Simulation summary

formula, space group, system, method, remark, result, experiment
tetragonal YAlO2S, P4mm, -, LMBJ, doubtful, hole mass (harmonic mean over directions) 1.012 m_e, -
rhombohedral HgZn4S4Te, R3m, -, HSE06, doubtful: it includes the strain energy of another functional's geometry, formation energy -0.67 eV per atom, -
Mg4NiRh, Cmmm, -1% biaxial strain in the (010) plane, PET-OMat-S (machine-learned potential), without LO-TO splitting, highest zone-center phonon 312 cm⁻¹, -
marcasite-type OsSb2, -, -, r2SCAN, -, formation energy -0.08 eV per atom, "formation enthalpy -22.2 kJ/mol, or -0.0767 eV/atom (powder, high-temperature direct synthesis calorimetry)"